Calculations on InSb with r²SCAN yield a Vickers hardness (empirical estimate) of 3.345 GPa, a longitudinal speed of sound in a polycrystal of 3.592 km/s, a transverse speed of sound in a polycrystal of 1.994 km/s and an elastic Debye temperature of 201.7 K. When it is measured, the microindentation hardness is 225 kgf/mm², or 2.21 GPa (zinc blende, 20 g load, PMT-3 microhardness tester), the longitudinal speed of sound is 3.8 km/s, the transverse speed of sound is 1.91 km/s (293 K) and the Debye temperature is 200 K (zincblende, 0 K).
Calculations on GaAl3P4 in P-43m, No. 215 with PET-OMAD-S (machine-learned potential) yield a Vickers hardness (empirical estimate) of 6.522 GPa, a longitudinal speed of sound in a polycrystal of 7.060 km/s, a transverse speed of sound in a polycrystal of 3.930 km/s and an elastic Debye temperature of 477.0 K.
With MACE-MPA-0+D3(BJ) (machine-learned potential), we obtain for zinc-blende AlP in F-43m, No. 216 a Vickers hardness (empirical estimate) of 6.601 GPa, a longitudinal speed of sound in a polycrystal of 8.183 km/s, a transverse speed of sound in a polycrystal of 4.276 km/s and an elastic Debye temperature of 523.6 K. Experiment gives it a Knoop hardness of 500 kgf/mm² (zincblende, 300 K) and a Debye temperature of 687 K (300 K).
Calculations on Sn3N4 in I-43d, No. 220 with MACE-MPA-0 (machine-learned potential) yield a Vickers hardness (empirical estimate) of 5.987 GPa, a longitudinal speed of sound in a polycrystal of 5.100 km/s, a transverse speed of sound in a polycrystal of 2.506 km/s and an elastic Debye temperature of 336.1 K. Measurements on Sn3N4 (Fd-3m) find a Vickers hardness of 11 GPa (load 1 N).
With WC, we obtain for Ge a Vickers hardness (empirical estimate) of 6.964 GPa, a longitudinal speed of sound in a polycrystal of 4.973 km/s, a transverse speed of sound in a polycrystal of 2.966 km/s and an elastic Debye temperature of 343.7 K. When it is measured, the microindentation hardness is 7.644 GPa, the longitudinal speed of sound is 5400 m/s, the transverse speed of sound is 3.1 km/s (293 K) and the Debye temperature is 378 K (diamond cubic, calorimetric, from low-temperature heat capacity).
Calculations on InGa3As4 in P-43m with GGA-PBE (remark: doubtful) yield a Vickers hardness (empirical estimate) of 3.753 GPa, a longitudinal speed of sound in a polycrystal of 4.235 km/s, a transverse speed of sound in a polycrystal of 2.205 km/s and an elastic Debye temperature of 250.2 K.
Calculations on In4Sb3P in P-43m, No. 215 with AM05 yield a Vickers hardness (empirical estimate) of 3.503 GPa, a longitudinal speed of sound in a polycrystal of 3.727 km/s, a transverse speed of sound in a polycrystal of 2.058 km/s and an elastic Debye temperature of 214.1 K.
Calculations on C in Fd-3m, No. 227 with PET-MAD-S 1.6 (machine-learned potential) yield a Vickers hardness (empirical estimate) of 73.64 GPa, a longitudinal speed of sound in a polycrystal of 17.31 km/s, a transverse speed of sound in a polycrystal of 11.72 km/s and an elastic Debye temperature of 2142 K. Experiment gives it a Vickers hardness of 7000 kgf/mm², or 68.65 GPa (diamond), a longitudinal speed of sound of 18000 m/s (diamond, average value), a transverse speed of sound of 12300 m/s (diamond) and a Debye temperature of 2230 K (compiled low-temperature limit).
Calculations on zinc-blende GaAs in F-43m with MACE-MPA-0+D3(BJ) (machine-learned potential) yield a Vickers hardness (empirical estimate) of 5.544 GPa, a longitudinal speed of sound in a polycrystal of 4.833 km/s, a transverse speed of sound in a polycrystal of 2.643 km/s and an elastic Debye temperature of 309.2 K. Experiment gives it a microindentation hardness of 721 kgf/mm², a longitudinal speed of sound of 5.24 km/s, a transverse speed of sound of 3.35 km/s (single crystal, 300 K, piezoelectrically active shear mode) and a Debye temperature of 345 K (cubic, 300 K).
With PET-OMAD-S (machine-learned potential), we obtain for Sn5Si3 in P-43m, No. 215 a Vickers hardness (empirical estimate) of 3.608 GPa, a longitudinal speed of sound in a polycrystal of 4.124 km/s, a transverse speed of sound in a polycrystal of 2.210 km/s and an elastic Debye temperature of 239.8 K.
Calculations on GaSb with PET-OMat-S+D3(BJ) (machine-learned potential) yield a Vickers hardness (empirical estimate) of 4.592 GPa, a longitudinal speed of sound in a polycrystal of 4.024 km/s, a transverse speed of sound in a polycrystal of 2.347 km/s and an elastic Debye temperature of 252.8 K. Experiment gives GaSb (F-43m) a Knoop hardness of 4.5 GPa, a longitudinal speed of sound of 4.26 km/s (298 K), a transverse speed of sound of 2.52 km/s and a Debye temperature of 265 K.
With GGA-PBE, we obtain for InB3P4 in P-43m, No. 215 (remark: doubtful) a Vickers hardness (empirical estimate) of 11.39 GPa, a longitudinal speed of sound in a polycrystal of 7.611 km/s, a transverse speed of sound in a polycrystal of 4.481 km/s and an elastic Debye temperature of 599.7 K.
With GGA-PBEsol, we obtain for In4SbAs3 in P-43m a Vickers hardness (empirical estimate) of 3.658 GPa, a longitudinal speed of sound in a polycrystal of 3.885 km/s, a transverse speed of sound in a polycrystal of 2.070 km/s and an elastic Debye temperature of 222.6 K.
With GFN1-xTB (tight binding), we obtain for α-Sn in Fd-3m a Vickers hardness (empirical estimate) of 2.706 GPa, a longitudinal speed of sound in a polycrystal of 3.800 km/s, a transverse speed of sound in a polycrystal of 1.769 km/s and an elastic Debye temperature of 182.3 K. Experiment gives it a Debye temperature of 210 K (gray, calorimetric, low-temperature limit). Experiment gives Sn (I41/amd) a Vickers hardness of 7.2 kgf/mm², or 0.0706 GPa (polycrystal, 99.8% Sn, cast). Experiment gives Sn (tetragonal, I41/amd) a longitudinal speed of sound of 3293 m/s (polycrystal). Experiment gives Sn (β-Sn (white), I41/amd) a transverse speed of sound of 1650 m/s, or 1.65 km/s (293 K).
Calculations on In4As3P in P-43m, No. 215 with GFN1-xTB (tight binding) yield a Vickers hardness (empirical estimate) of 2.263 GPa, a longitudinal speed of sound in a polycrystal of 3.774 km/s, a transverse speed of sound in a polycrystal of 1.672 km/s and an elastic Debye temperature of 185.7 K.
With MEAM (force field), we obtain for cubic AlN in F-43m, No. 216 a Vickers hardness (empirical estimate) of 10.11 GPa, a longitudinal speed of sound in a polycrystal of 10.01 km/s, a transverse speed of sound in a polycrystal of 4.522 km/s and an elastic Debye temperature of 695.5 K. Experiment gives AlN (P63mc) a longitudinal speed of sound of 11.27 km/s and a transverse speed of sound of 6360 m/s. Experiment gives AlN (wurtzite, P63mc) a Knoop hardness of 1200 kgf/mm² (300 K) and a Debye temperature of 1150 K.
Calculations on zinc-blende InP in F-43m with PET-OMAD-S+D3(BJ) (machine-learned potential) yield a Vickers hardness (empirical estimate) of 4.716 GPa, a longitudinal speed of sound in a polycrystal of 4.794 km/s, a transverse speed of sound in a polycrystal of 2.524 km/s and an elastic Debye temperature of 288.6 K. In experiments on InP (F-43m), the Knoop hardness is 535 kgf/mm² (sphalerite, H15 load), the longitudinal speed of sound is 5.13 km/s (zincblende, 300 K), the transverse speed of sound is 3.1 km/s and the Debye temperature is 425 K.
Calculations on Al4SbP3 in P-43m, No. 215 with PET-OMAD-S (machine-learned potential) yield a Vickers hardness (empirical estimate) of 5.544 GPa, a longitudinal speed of sound in a polycrystal of 6.368 km/s, a transverse speed of sound in a polycrystal of 3.503 km/s and an elastic Debye temperature of 412.5 K.
With DFT-LDA, we obtain for cubic GaN a Vickers hardness (empirical estimate) of 15.84 GPa, a longitudinal speed of sound in a polycrystal of 7.657 km/s, a transverse speed of sound in a polycrystal of 4.169 km/s and an elastic Debye temperature of 613.1 K. When it is measured, the Knoop hardness is 17.95 GPa (zincblende). When GaN (P63mc) is measured, the longitudinal speed of sound is 7.799 km/s (single crystal, average of measured single-crystal elastic constants), the transverse speed of sound is 4.44 km/s (from the single-crystal elastic constants) and the Debye temperature is 600 K (298 K).
Calculations on Sn4C3Ge in P-43m, No. 215 with DFT-LDA yield a Vickers hardness (empirical estimate) of 8.996 GPa, a longitudinal speed of sound in a polycrystal of 5.312 km/s, a transverse speed of sound in a polycrystal of 2.995 km/s and an elastic Debye temperature of 376.9 K.
Calculations on Si with CHGNet 0.3.0 (machine-learned potential) yield a Vickers hardness (empirical estimate) of 6.342 GPa, a longitudinal speed of sound in a polycrystal of 7.418 km/s, a transverse speed of sound in a polycrystal of 4.282 km/s and an elastic Debye temperature of 518.3 K. Measurements on it find a Vickers hardness of 1100 kgf/mm², a longitudinal speed of sound of 9 km/s (293 K), a transverse speed of sound of 5.34 km/s and a Debye temperature of 650 K (diamond, 0 K).
Calculations on SnSi7 in P-43m, No. 215 with MACE-MPA-0 (machine-learned potential) yield a Vickers hardness (empirical estimate) of 5.977 GPa, a longitudinal speed of sound in a polycrystal of 6.746 km/s, a transverse speed of sound in a polycrystal of 3.666 km/s and an elastic Debye temperature of 433.1 K.
With PET-OMAD-S (machine-learned potential), we obtain for B4SbP3 in P-43m, No. 215 a Vickers hardness (empirical estimate) of 16.38 GPa, a longitudinal speed of sound in a polycrystal of 8.293 km/s, a transverse speed of sound in a polycrystal of 5.117 km/s and an elastic Debye temperature of 716.1 K.
Calculations on Al4PN3 in P-43m, No. 215 with PET-OMAD-S (machine-learned potential) yield a Vickers hardness (empirical estimate) of 10.95 GPa, a longitudinal speed of sound in a polycrystal of 9.256 km/s, a transverse speed of sound in a polycrystal of 4.943 km/s and an elastic Debye temperature of 705.5 K.
Calculations on SC16 AlAs with MACE-MPA-0 (machine-learned potential) yield a Vickers hardness (empirical estimate) of 5.218 GPa, a longitudinal speed of sound in a polycrystal of 5.289 km/s, a transverse speed of sound in a polycrystal of 2.985 km/s and an elastic Debye temperature of 353.8 K. In experiments on AlAs (F-43m), the longitudinal speed of sound is 5.7 km/s (approximate, derived from GaAs/AlAs superlattice line frequencies with elastic model, along growth axis, Raman folded acoustic phonons). In experiments on AlAs (sphalerite, F-43m), the Debye temperature is 417 K. In experiments on AlAs (zincblende, F-43m), the Vickers hardness is 5 GPa.
Calculations on zinc-blende BP in F-43m, No. 216 with PET-OMAD-S (machine-learned potential) yield a Vickers hardness (empirical estimate) of 20.18 GPa, a longitudinal speed of sound in a polycrystal of 10.60 km/s, a transverse speed of sound in a polycrystal of 6.666 km/s and an elastic Debye temperature of 967.0 K. Experiment gives it a Knoop hardness of 3200 kgf/mm² (100 g load) and a Debye temperature of 985 K.
With DFT-LDA, we obtain for GaIn3As4 in P-43m, No. 215 (remark: doubtful) a Vickers hardness (empirical estimate) of 3.270 GPa, a longitudinal speed of sound in a polycrystal of 4.049 km/s, a transverse speed of sound in a polycrystal of 1.961 km/s and an elastic Debye temperature of 220.6 K.
With GFN1-xTB (tight binding), we obtain for GaP a Vickers hardness (empirical estimate) of 5.912 GPa, a longitudinal speed of sound in a polycrystal of 5.708 km/s, a transverse speed of sound in a polycrystal of 3.248 km/s and an elastic Debye temperature of 380.6 K. In the lab, GaP (F-43m) shows a Knoop hardness of 9.45 GPa (25 g load, varies by ±1550 MPa with indenter orientation), a longitudinal speed of sound of 6.32 km/s (298 K), a transverse speed of sound of 3.75 km/s and a Debye temperature of 456 K (zincblende).
Calculations on BN in F-43m, No. 216 with MACE-MPA-0 (machine-learned potential) yield a Vickers hardness (empirical estimate) of 46.36 GPa, a longitudinal speed of sound in a polycrystal of 14.88 km/s, a transverse speed of sound in a polycrystal of 9.459 km/s and an elastic Debye temperature of 1704 K. In experiments on it, the Knoop hardness is 4500 kgf/mm² (cubic, abrasive grain), the longitudinal speed of sound is 16365 m/s (cubic, polycrystal, sintered single-phase compact), the transverse speed of sound is 10780 m/s (zinc blende, average calculated from measured elastic moduli) and the Debye temperature is 1700 K (zincblende, derived from infrared spectrum, infrared spectroscopy).
Calculations on GaIn3Sb4 in P-43m, No. 215 with GGA-PBE (remark: doubtful) yield a Vickers hardness (empirical estimate) of 2.244 GPa, a longitudinal speed of sound in a polycrystal of 3.294 km/s, a transverse speed of sound in a polycrystal of 1.664 km/s and an elastic Debye temperature of 170.0 K.
With GFN1-xTB (tight binding), we obtain for cubic InN a Vickers hardness (empirical estimate) of 4.653 GPa, a longitudinal speed of sound in a polycrystal of 4.393 km/s, a transverse speed of sound in a polycrystal of 2.240 km/s and an elastic Debye temperature of 288.3 K. Experimentally, InN (P63mc) has a Vickers hardness of 11.2 GPa. Experimentally, InN (wurtzite, P63mc) has a Debye temperature of 660 K (calorimetric, calorimetry).
With SevenNet-l3i5 (machine-learned potential), we obtain for In4SbN3 in P-43m, No. 215 a Vickers hardness (empirical estimate) of 3.567 GPa, a longitudinal speed of sound in a polycrystal of 4.332 km/s, a transverse speed of sound in a polycrystal of 1.914 km/s and an elastic Debye temperature of 236.7 K.